DFT results

crystal & symmetry & system & lab value & method & remark & result \\
\hline
Cd2SeTe(010) surface & Cm, No. 8 & 6.7 Å thick layer & - & DFT (r2SCAN) & - & CBM depth below vacuum 3.73 eV \\
LaLuO3 (lanthanum lutetium oxide) & R-3, No. 148 & neutral krypton interstitial, cell size N_atoms = 30 & LaLuO3 (Pnma): optical gap 5.6 eV (at an unstated temperature, on a single crystal) & DFT (PBEsol) & - & calculated maximum gap around the Fermi energy 3.410 eV; calculated energy separation between the highest filled and lowest empty states 3.410 eV \\
TiSe & P-6m2 & (11-20) surface, 11.8 Å film & - & r²SCAN+SOC & doubtful: it includes the strain energy of another functional's geometry & E_surf 1.27 J/m^2 \\
perovskite potassium tantalum oxide & - & chromium on the tantalum site, Cr doping level: 25% & - & DFT (r2SCAN) & - & lattice constant a 3.980 Å; mean distance between the dopant and its 6 nearest neighbours 1.939 Å; per-atom volume change ΔV/V0 -1.219 % \\
AuYSi(001) surface & Pnma, No. 62 & 11.6 Å thick layer & - & SevenNet-0 (machine-learned potential) & - & E_surf 1.19 J/m^2 \\
YPd4Ga8 & C2/m & neutral Ga vacancy (14-fold site), 26-atom cell, from the pure elements & - & MACE-MPA-0 (machine-learned potential) & - & energy of formation 0.79 eV \\
U2Ni3Al & P63/mmc & (10-10) surface, 4.5 Å film & - & DFT (PBEsol) & - & average DOS within approximately ±0.2 eV of the Fermi level 2.147 states/eV per atom; DOS spin polarization near EF 37.39 %; max. atomic spin moment ms 1.639 Bohr magnetons \\
Ge2PtS2Te2 & - & neutral germanium vacancy in a sheet, cell size N_atoms = 35 & - & DFT (PBEsol) & - & work function φ 5.51 eV \\
NbTaTi2C3(11-20) surface & R3m, No. 160 & 4.6 Å thick layer & - & PET-OMat-S (machine-learned potential) & - & E_surf 2.97 J/m^2 \\
Ti2CO(110) surface & I4_1/amd, No. 141 & 4.5 Å thick layer & - & SCAN+rVV10 & doubtful: it includes the strain energy of another functional's geometry & E_surf 3.21 J/m^2 \\
Al5InN4P2 & Cm, No. 8 & - & - & DFT (PBEsol) & - & lattice constant a 12.77 Å; lattice constant b 3.374 Å; c 8.161 Å \\
SnLiBr3 & P-1, No. 2 & selenium on the bromine site (next to 1 Li), 1/18 substitution & - & hybrid DFT (HSE06) & - & calculated maximum gap around the Fermi energy 1.711 eV; calculated energy separation between the highest filled and lowest empty states 0.973 eV; cell spin magnetic moment 1 Bohr magnetons; max. atomic spin moment ms 0.250 Bohr magnetons \\
Zn2Cd2S3Se & Cm, No. 8 & - & - & DFT (PBEsol) & - & mh* (harmonic average over directions) 0.325 m₀; G_Hill 22.82 GPa; Hill Young's modulus EH 61.34 GPa; largest normal-mode wavenumber at the simulation cell's Brillouin-zone center 310.1 cm⁻¹; Poisson's ratio (Hill) 0.344; longitudinal sound velocity vl (polycrystalline) 4.442 km/s \\
Zr2MoN3 & P2_1/m, No. 11 & - & - & DFT (PBEsol) & - & volume per atom 11.1 Å3/atom \\
Rh5Ba2Ge4 & Fmmm, No. 69 & neutral rhodium-on-germanium antisite defect, cell size N_atoms = 33 & - & hybrid DFT (HSE06) & - & average DOS within approximately ±0.4 eV of the Fermi level 0.304 states/eV per atom \\
RbTlIn2I2Cl2 & P2/m & - & - & DFT (r2SCAN) & - & formation energy per atom -1.08 eV/atom \\
InTeS2 & R-3m & (11-20) surface, 13.2 Å film & - & DFT (r2SCAN) & - & mean nearest-neighbour (NN) spacing 2.582 Å; slab thickness d between the centres of the outermost atoms 11.65 Å; minimum interatomic distance 2.503 Å \\
Zr4AsN2S(11-20) surface & P-6m2, No. 187 & 5.1 Å thick layer & - & hybrid DFT (HSE06) & - & work function φ 3.47 eV \\
A15 niobium stannide & Pm-3n, No. 223 & - & - & rev-vdW-DF2 & - & average DOS within approximately ±0.4 eV of the Fermi level 1.186 states/eV per atom \\
Ga4Pt3IrLa2 & P-4m2, No. 115 & neutral gallium self-interstitial, cell size N_atoms = 30 & - & DFT (r2SCAN) & - & average DOS within approximately ±0.4 eV of the Fermi level 0.480 states/eV per atom \\
AgPd5P & P4/mmm, No. 123 & cadmium on the silver site, 1/4 substitution & - & DFT (r2SCAN) & - & lattice constant a 3.932 Å; c 6.942 Å; mean distance between the dopant and its 12 nearest neighbours 2.840 Å; per-atom volume change ΔV/V0 0.334 % \\
KNaTa2O6 & Fm-3m & Cs substituting for K, 1 in 4 & - & DFT (r2SCAN) & - & lattice constant a 7.967 Å; mean distance between the dopant and its 12 nearest neighbours 2.874 Å; per-atom volume change ΔV/V0 1.180 % \\
Au2ZnAt4 & I-42m & - & - & DFT (PBEsol) & - & formation energy per atom -0.21 eV/atom \\
AgPt2 & P2_1/m, No. 11 & - & - & PET-MAD-S 1.6 (machine-learned potential) & - & formation energy per atom -0.02 eV/atom \\
WVNbTa & F-43m, No. 216 & - & - & PET-OMat-S (machine-learned potential) & - & longitudinal sound velocity vl (polycrystalline) 4.350 km/s; transverse elastic wave velocity in the polycrystal 1.634 km/s; θD from the mean sound velocity 216.5 K \\
In5Rh4Ir(101) surface & P4/mmm, No. 123 & 12.2 Å thick layer & - & hybrid DFT (HSE06) & - & work function φ 3.76 eV \\
GeSe2 (germanium(IV) selenide) & I-42d, No. 122 & - & a = 5.731, c = 9.691 Å (powder X-ray diffraction) & DFT (r2SCAN) & - & lattice constant a 5.959 Å; c 9.531 Å \\
zircon-type gadolinium orthovanadate & - & carbon on the oxygen site, 1/24 substitution & - & DFT (r2SCAN) & - & cell spin magnetic moment 44 Bohr magnetons; max. atomic spin moment ms 6.961 Bohr magnetons \\
Sc3HfAl8 & Cm & neutral Al vacancy (site 4 of 4), 36-atom cell, from the pure elements & - & SevenNet-0 (machine-learned potential) & - & energy of formation 1.12 eV \\
W2Ta3TiN6 & P3m1, No. 156 & phosphorus on the nitrogen site (site 4 of 6), P doping level: 5.56% & - & hybrid DFT (HSE06) & - & cell spin magnetic moment 1.908 Bohr magnetons; max. atomic spin moment ms 0.427 Bohr magnetons \\
alpha-niobium hemicarbide & Pnma, No. 62 & - & NbC0.5 (alloy, rhombic): Debye temperature 662 K (calorimetric) & PET-OMat-S (machine-learned potential) & - & G_Hill 97.90 GPa; Hill Young's modulus EH 256.6 GPa; Poisson's ratio (Hill) 0.311; longitudinal sound velocity vl (polycrystalline) 6.816 km/s; transverse elastic wave velocity in the polycrystal 3.573 km/s; θD from the mean sound velocity 490.4 K \\
Pd3AgZn & C2/m & (001) surface, 7.0 Å film & - & DFT (PBEsol) & - & work function φ 4.62 eV \\